Calculated properties

We ran r²SCAN+rVV10 on ZnIrFeTa in No. 216 and found that its formation enthalpy is -0.31 eV/atom.
We ran MACE-MPA-0 (machine-learned potential) on In4Ni3Co in No. 229 and found that its isotropic aggregate VP is 4.361 km s⁻¹, its polycrystalline transverse sound velocity is 2.127 km s⁻¹ and its θD from the mean sound velocity is 285.2 K.
We ran MS0 on Ta2Ru in I4/mmm and found that its V/N is 16.2 Å³/atom.
When SnTiZrS6 in No. 156 (uniaxial strain ε = +1% along [11-20]) is calculated with TPSSh, the calculated band-gap energy is 1.09 eV.
When AcKSe2 in R-3m (-3% biaxial strain in the (0001) plane) is calculated with r²SCAN, the εzz (z normal to the (0001) plane) is 2.527 %.
We ran Stillinger-Weber (force field) on wurtzite CdSe ((10-10)-plane biaxial strain: +2%, cell clamped out of plane) and found that its min. optical phonon freq. at Γ (imag. as negative) is 72.21 cm⁻¹.
We ran HSE06+D3 on NOBrF4 in No. 108 (P = 3 GPa) and found that its a-axis length is 6.063 angstrom, its D_calc is 3.249 g/cm³, its ⟨dNN⟩ is 1.651 angstrom and its ⟨d⟩ from the Br site to its 4 NNs is 1.888 angstrom.
When unstrained MgSiN2 (Pna21) is measured, the thermal conductivity is 23 W/(m K) (polycrystal, 300 K) and the thermal conductivity is 23 W/(m K) (ceramic, 300 K). We ran PET-OMat-S (machine-learned potential) on chalcopyrite MgSiN2 in I-42d (+1.5% uniaxial strain along [110]) and found that its average κL at 300 K is 47.31 W/mK, its 300 K lattice thermal conductivity (LTC) transverse to the c axis is 49.89 W/mK, its c-axis lattice thermal conductivity at 300 K is 42.14 W/mK and its average lattice thermal conductivity of the isotopically pure crystal at 300 K is 49.83 W/mK.
We ran LDA on ZrN in No. 189 and found that its near-Fermi-level density of states (DOS, window half-width ≈ 0.2 eV) is 0.666 states/eV per atom.
In experiments on Zr3Sn (Pm-3n), the volume is 22.31 Å³/atom (diffraction). When Zr3Sn in Pm-3m is calculated with HSE06, the V/N is 22.2 Å³/atom.
We ran GGA-PBEsol on ZnHgCdMgO4 in No. 8 and found that its polycrystalline transverse sound velocity is 1.812 km s⁻¹ and its θD from the mean sound velocity is 253.4 K.
We ran PET-MAD-S 1.6 (machine-learned potential) on AuPd7 in No. 12 and found that its bulk modulus is 158 GPa.
When PbSiS2Se2 in No. 5 is calculated with r²SCAN, the formation enthalpy is -0.40 eV/atom.
We ran PBEsol+DMFT on Ta3Ti2CN4 in P3m1 and found that its calculated band-gap energy is 0.00 eV.
We ran evGW@r²SCAN on Cu2ZnSnS3Se in P1 (+1% uniaxial strain along [010]) and found that its calculated smallest direct gap is 0.601 eV.
We ran HSE06 on In2Ag3I5 in No. 12 and found that its calculated smallest direct gap is 2.615 eV.